formula & space group & functional & remark & ω_max(Γ) [cm-1] & experimental value \\
\hline
SrGe2F6 & C2/c, no. 15 & DFT-r2SCAN & without LO-TO splitting & 558 & - \\
EuI2 & Pnma, no. 62 & r²SCAN+rVV10 & without LO-TO splitting & 113 & - \\
lakargiite (ZrCaO3) & - & DFT-r2SCAN & without LO-TO splitting & 769 & - \\
GaAsO3 & Pcca & DFT-r2SCAN & has imaginary modes; without LO-TO splitting & 848 & - \\
Co2CuF9 & C2, no. 5 & r²SCAN+U & without LO-TO splitting & 649 & - \\
Pt3CoO6 & Cmmm, no. 65 & r²SCAN+U & without LO-TO splitting & 737 & - \\
MnNdPO & P4/nmm, no. 129 & DFT-r2SCAN & without LO-TO splitting & 495 & - \\
Ca4PrO10B3 & Cm, no. 8 & DFT-r2SCAN & has imaginary modes; without LO-TO splitting & 1344 & - \\
CaBa2Si2O6 & R-3m, no. 166 & DFT-r2SCAN & has imaginary modes; without LO-TO splitting & 949 & - \\
AlNa3H6 & Fm-3m, no. 225 & DFT-r2SCAN & has imaginary modes; without LO-TO splitting & 1733 & AlNa3H6 (P21/c): highest zone-centre phonon 1556 cm⁻¹ (Raman) \\
(H3O)2ZrF6 & C2/c & r²SCAN+rVV10 & without LO-TO splitting & 3112 & - \\
AlNbPd2 & P4/mmm, no. 123 & DFT-r2SCAN & without LO-TO splitting & 310 & - \\
K2LiN3H6 & P4_2/m, no. 84 & DFT-r2SCAN & without LO-TO splitting & 3456 & - \\
AgBa3SbO6 & R-3c, no. 167 & DFT-r2SCAN & without LO-TO splitting & 605 & - \\
Ba4O3F2 & C2/m, no. 12 & DFT-r2SCAN & without LO-TO splitting & 368 & - \\
InZnAsTe & R3m, no. 160 & r²SCAN+rVV10 & without LO-TO splitting & 229 & - \\
ScB12 & Fm-3m, no. 225 & DFT-r2SCAN & has imaginary modes; without LO-TO splitting & 1107 & - \\
Y2BaO4 & Pnma, no. 62 & DFT-r2SCAN & without LO-TO splitting & 574 & - \\
Fe2Se3S & Pm & DFT-r2SCAN & without LO-TO splitting & 369 & - \\
B2 CoZr & Pm-3m, no. 221 & DFT-r2SCAN & without LO-TO splitting & 194 & - \\
Te2SO7 & Pmn21 & r²SCAN+rVV10 & without LO-TO splitting & 1176 & - \\
PbK2O2 & P-1, no. 2 & DFT-r2SCAN & without LO-TO splitting & 513 & - \\
Ga2CaS4 & Cccm, no. 66 & DFT-r2SCAN & without LO-TO splitting & 414 & - \\
Mg5BaAs4 & P-3m1, no. 164 & DFT-r2SCAN & without LO-TO splitting & 291 & - \\
rhombohedral NaAsF6 & - & DFT-r2SCAN & without LO-TO splitting & 685 & - \\
IrCrLaO6 & P-31c, no. 163 & r²SCAN+U & without LO-TO splitting & 712 & - \\
MnMg3N3 & Cmcm, no. 63 & DFT-r2SCAN & has imaginary modes; without LO-TO splitting & 828 & - \\
FeCaSbO5 & C2/c, no. 15 & r²SCAN+U & without LO-TO splitting & 817 & - \\
ZnBa2Si2O7 & C2/c, no. 15 & DFT-r2SCAN & without LO-TO splitting & 984 & - \\
Al2Ag2TeS3 & C2, no. 5 & DFT-r2SCAN & without LO-TO splitting & 431 & - \\
VSiF6 & R-3 & r²SCAN+U & without LO-TO splitting & 710 & - \\
Mn3Sr4O8Cl2 & I4/mmm, no. 139 & r²SCAN+U & without LO-TO splitting & 625 & - \\